AuHf2C [R3m, rhombohedral], lattice fixed to that of Nb2AuC by GGA-PBEsol => density of states within about 0.2 eV of the Fermi level 0.780 states/eV per atom, mean Fermi velocity 3.311 10⁵ m/s, Drude plasma energy (mean over directions) 4.962 eV, Drude plasma energy (in the basal plane) 5.690 eV, Drude plasma energy (along c) 3.019 eV, resistivity times mean free path, ρλ (mean over directions) 9.125 10⁻¹⁶ Ω m²
molybdenum diarsenide (MoAs2) [C2/m, monoclinic] by HSE06 hybrid DFT => density of states within about 0.2 eV of the Fermi level 0.209 states/eV per atom
Al2Ga2In3N7 [I-4m2, tetragonal] by GGA-PBEsol => volume 12.7 Å³/atom
SrBa2O3 [P-3m1, trigonal] by r2SCAN meta-GGA => hole mass (harmonic mean over directions) 1.623 m_e, shear modulus (Hill average) 42.71 GPa, Young's modulus (Hill average) 108.9 GPa, elastic constant C11 134.2 GPa, elastic constant C12 51.40 GPa
YMnRuP2 [I-4m2] by r2SCAN meta-GGA => lattice constant a 3.979 Å, lattice constant c 9.459 Å, density 6.806 g/cm³, mean distance to the nearest neighbour 2.438 Å, mean distance from Y to its 22 nearest neighbours 3.283 Å
Ca3PIBr2 [P4/mmm, tetragonal] by rMS-RPBEl => mean electron effective mass 0.41 m_e
Cu3Au-type Ni3Mn, biaxially strained by -0.8% in the (001) plane by r2SCAN meta-GGA => lowest optical phonon at the zone centre (negative if imaginary) 215.4 cm⁻¹
SnGa2Rh2 [P-3m1, trigonal] by GGA-PBEsol => formation energy -0.47 eV/atom
cobalt monosilicide (CoSi) [Immm, orthorhombic], shear strain of +3.38% between the [010] and [001] directions by GFN1-xTB (tight binding) => energy relative to the unstrained cell 5.654 meV/atom, shear stress 4.263 GPa
AgCuHgGeS4 [I-4] by r2SCAN meta-GGA (remark: without LO-TO splitting) => highest zone-center phonon frequency 366 cm-1
Ba2CoGa [R3m] by GGA-PBEsol => volume 33.1 Å³/atom
MoGe [P4/nmm, tetragonal] by HSE06 hybrid DFT => volume 14.9 Å³/atom
perovskite gadolinium scandium oxide by rigid-ion Morse (force field) (remark: without LO-TO splitting) => highest zone-center phonon frequency 732 cm-1; vs expt.: highest zone-centre phonon 669 cm⁻¹ (single crystal, polarized Raman scattering at room temperature)
boron monoselenide (BSe) [P-3m1, trigonal], lattice fixed to that of BS by GW (G0W0@HSE06) => theoretical band gap 3.04 eV
Ni2GaSb [P-6m2] by TM => density of states within about 0.2 eV of the Fermi level 0.513 states/eV per atom, mean Fermi velocity 6.540 10⁵ m/s
Rb4AuI3 [Cmmm], at 2 GPa by r2SCAN+D4 (remark: without LO-TO splitting) => highest zone-center phonon frequency 116 cm-1
InTlK2Cl8 [I-4, tetragonal], P = 1 GPa by r2SCAN meta-GGA => change in volume -5.646 %
Pb2MgI6 [C2/m, monoclinic], -3% uniaxial strain parallel to [010] by r2SCAN+D3(BJ) (remark: without LO-TO splitting) => highest zone-center phonon frequency 215 cm-1
HfLu2Au [P4/mmm] by HSE06 hybrid DFT (remark: without LO-TO splitting) => highest zone-center phonon frequency 108 cm-1
HfCu2Zn [Fm-3m] by DFT-LDA => bulk modulus 162 GPa
Ca2CdAsSb [Cmc21], on the lattice of Ca2MgAsSb by HSE06 hybrid DFT => theoretical smallest direct gap 1.325 eV
Hf3NbC4 [Pmmm, orthorhombic] by MACE-MPA-0 (machine-learned potential) => shear modulus (Hill average) 200.8 GPa, Young's modulus (Hill average) 490.8 GPa, Poisson's ratio (Hill average) 0.222, longitudinal speed of sound in a polycrystal 7.006 km/s, transverse speed of sound in a polycrystal 4.189 km/s, elastic Debye temperature 598.4 K
MoNbSi4C6 [P3m1, trigonal] by GGA-PBEsol => volume 11.3 Å³/atom
SrAu2Sn2 [I4/mmm] by WC => formation energy -0.57 eV/atom